Calculated properties

ordered Sn₀.₅Si₀.₅HfO₄ (Cmmm) by DFT-PBEsol -> volume 11.2 Å³ per atom
PbPtAl₂Ca (Fmm2) by DFT (r2SCAN) -> volume 21.8 Å³ per atom
ScAsO4 (P2/c) by DFT (r2SCAN) -> volume 10.3 Å³ per atom
SrAlPd2Ga (I-4m2) by rVV10 -> volume 21.0 Å³ per atom
Co5NiPt3 (P31m) by r²SCAN+rVV10 -> volume 12.4 Å³ per atom
CdEu₄STe₄ (R3m) by DFT (r2SCAN) -> volume 31.8 Å³ per atom
1T-HfS2 (P-3m1), +2.4% uniaxial strain along [1-100] by r²SCAN+D3(BJ) -> volume 22.5 Å³ per atom
ReO3-type HfCaF₆ by SevenNet-l3i5 (machine-learned potential) -> volume 19.6 Å³ per atom
NiCo₂Ru₂ (P2/m), biaxially strained by -1% in the (001) plane by hybrid DFT (HSE06) (remark: doubtful) -> volume 12.7 Å³ per atom
GaAlCdSe₃Te (P1), biaxially strained by +1.5% in the (100) plane by SOGGA -> volume 27.0 Å³ per atom
LaLi₂AgP₂ (P-3m1), +3% uniaxial deformation along [0001] by DFT (r2SCAN) -> volume 18.6 Å³ per atom
Ti3RuPd4 (P4/mmm) by r²SCAN+D3(BJ)-ATM -> volume 14.9 Å³ per atom
Pd₂Ta (Immm) by DFT (LDA) -> volume 15.0 Å³ per atom [experiment: volume = 15.36 Å³/atom (diffraction)]
SnAlSeS (Ima2) by AM05 -> volume 24.6 Å³ per atom
ordered Sr₀.₅Ca₀.₅O₂ (P2/c) by HSEsol -> volume 13.4 Å³ per atom
Al₃AgIrMo₃ (P3m1) by PET-OMAD-S (machine-learned potential) -> volume 16.2 Å³ per atom